Within DFT-PBE, FeSi-type MnSi (+1% biaxial strain in the (001) plane) is found to have a mean density of states in a window of roughly ±0.2 eV centred on E_F of 0.610 states/eV per atom, a spin polarization P close to the Fermi level of -55.88 %, a maximum spin magnetic moment on a single atom of 1.034 Bohr magnetons, a total energy per atom referenced to zero strain of 2.874 meV per atom and a mean in-plane normal stress in the tension-positive convention of 4.224 GPa. Experimentally, unstrained MnSi (cubic B20, P213) has an ordered moment of 0.4 μB (for Mn, 0 K).

tetragonal Sn2Co3Mn3 (space group P4mm) was studied in DFT-PBEsol (remark: not the ground state), where its magnetization M equals 1.35 μ_B/atom.

NaCl-type ScSe (+2.4% uniaxial strain along [111]) was studied in MACE-MPA-0 (machine-learned potential), where its total energy per atom referenced to zero strain equals 2.006 meV per atom and its stress along the uniaxial loading direction (positive for tension) equals 1.319 GPa.

cubic MoCo (space group Pm-3m) was studied in DFT-PBEsol (remark: without LO-TO splitting), where its highest Γ-point phonon frequency equals 147 cm^-1.

tetragonal AlIrRuTi (space group P4mm) (+2.4% biaxial strain in the (110) plane) was studied in DFT-PBEsol, where its strain perpendicular to the (110) plane equals -1.713 %.

rhombohedral Ge4TeSe3 (space group R3m) was studied in DFT-PBE, where its lowest zone-center optical phonon frequency (negative if imaginary) equals 57.28 cm^-1.

Within optB86b-vdW, trigonal VMoS4 (space group P-3m1) is found to have a mean density of states in a window of roughly ±0.4 eV centred on E_F of 0.305 states/eV per atom, a spin polarization P close to the Fermi level of -14.45 % and a maximum spin magnetic moment on a single atom of 0.643 Bohr magnetons.

Within DFT-PBEsol, a sheet of Al6Se5S (+2% biaxial strain in its plane) is found to have an ionization energy of 5.86 eV.

hexagonal Sb (space group P6/mmm) was studied in DFT-r2SCAN, where its V/N equals 28.7 Å³ per atom. When Sb (R-3m) is measured, the volume is 30.14 Å³/atom (diffraction).

Ba2ZrSnO6 (space group P4/mmm) was studied in DFT-PBEsol (remark: doubtful), where its m_h* (harmonic average over directions) equals 1.148 m0.

Within DFT-PBE, B2 AlRu (space group Pm-3m) is found to have a bulk modulus B_0 of 200 GPa. In experiments on AlRu (Pm-3m), the bulk modulus is 208 GPa.

Within LAK, In3AlAs4 (space group Cm) (Cm order with 46% unlike pairs) (remark: doubtful: it includes the strain energy of another functional's geometry) is found to have a total energy with respect to the Cm configuration with 42% unlike-atom pairs of -4.399 meV per atom.

Within DFT-PBEsol, rhombohedral Cu3InO2 (space group R-3m) (at 7.5 GPa) (remark: without LO-TO splitting) is found to have a highest Γ-point phonon frequency of 609 cm^-1.

tetragonal Ni2CaGe2 (space group I4/mmm) was studied in DFT-PBEsol, where its mean density of states in a window of roughly ±0.2 eV centred on E_F equals 0.615 states/eV per atom.

rhombohedral InMgGaO4 (space group R3m) (at 7.5 GPa) was studied in DFT-PBEsol, where its a-axis length equals 3.300 angstrom, its cell length c equals 24.89 angstrom, its theoretical density equals 5.792 g/cm3, its mean NN distance equals 1.959 angstrom and its average nearest-neighbor distance at the 4-coordinate Mg site equals 1.951 angstrom.

trigonal ZrHf3S4Se4 (space group P3m1) (+0.8% biaxial strain in the (0001) plane) was studied in PET-OMat-S+D3(BJ) (machine-learned potential), where its V/N equals 23.3 Å³ per atom.

Within DFT-PBEsol, orthorhombic Cu3PS4 (space group Pmn2_1) (+2.25% shear strain between [100] and [001]) (remark: doubtful) is found to have a static dielectric constant ε_0 of 11.4.

tetragonal SnSiS (space group P4/nmm) was studied in DFT-r2SCAN, where its bulk modulus B_0 equals 42 GPa.

Within DFT-PBE, Y2Sc5BN8 (space group P3m1) (at 9 GPa) is found to have an a-axis length of 3.642 angstrom, a cell length c of 18.77 angstrom, a theoretical density of 4.045 g/cm3, a mean NN distance of 2.002 angstrom and an average nearest-neighbor distance at the 4-coordinate Sc site of 2.101 angstrom.

tetragonal Hf3GeO8 (space group P-4m2) was studied in DFT-PBEsol (remark: doubtful), where its orientationally averaged electronic relative permittivity ε_r,∞ equals 5.643 and its long-wavelength refractive index n_∞ averaged over polarisation directions equals 2.375.

rhombohedral Co7AgO8 (space group R-3m) was studied in DFT-PBE, where its V/N equals 9.8 Å³ per atom.

2H-Si was studied in GW (G₀W₀@PBE), where its calculated direct gap E_g,dir equals 1.640 eV. In the lab, Si (phase not stated) shows a smallest direct gap of 3.4 eV (4.2 K, at the Γ point).

hexagonal Ni3MoLi2O8 (space group P6_3mc) was studied in PBE+U, where its maximum spin magnetic moment on a single atom equals 1.510 Bohr magnetons.

Within DFT-r2SCAN, monoclinic SiGe7 (space group Cm) (-2% biaxial strain in the (010) plane) is found to have a first-shell Ge bond distance (max.) of 2.432 angstrom and a strain perpendicular to the (010) plane of 0.905 %.

Within DFT-r2SCAN, hexagonal Nb5TaC6 (space group P-6) (-1% biaxial strain in the (0001) plane) is found to have a strain perpendicular to the (0001) plane of 0.779 %.

Within HSE06@PBE, trigonal In3P2As (space group P3m1) is found to have a calculated direct gap E_g,dir of 0.898 eV.

Within DFT-PBE, tetragonal Ti2MgCaP4 (space group P4/mmm) is found to have a bulk modulus B_0 of 90 GPa.

Within DFT (LDA), rhombohedral NbLi8O6 (space group R-3) (remark: doubtful) is found to have a mean density of states in a window of roughly ±0.4 eV centred on E_F of 0.310 states/eV per atom.

cubic SnSiO4 (space group F-43m) was studied in SevenNet-0 (machine-learned potential), where its lowest zone-center optical phonon frequency (negative if imaginary) equals -115.2 cm^-1.

hexagonal NbAl2 (space group P6/mmm) (on the lattice of Al2Mo) was studied in RPBE, where its lowest zone-center optical phonon frequency (negative if imaginary) equals 119.3 cm^-1.

Within DFT-PBEsol, trigonal CrMo2WN4 (space group P3m1) (-1.5% uniaxial strain along [0001]) is found to have a V/N of 9.3 Å³ per atom.

CaF2 (space group Fm-3m) (-0.5% biaxial strain in the (111) plane) was studied in PET-MAD-S 1.6 (machine-learned potential), where its V/N equals 13.4 Å³ per atom. In the lab, unstrained CaF2 (Fm-3m) shows a volume of 13.59 Å³/atom (298 K, diffraction).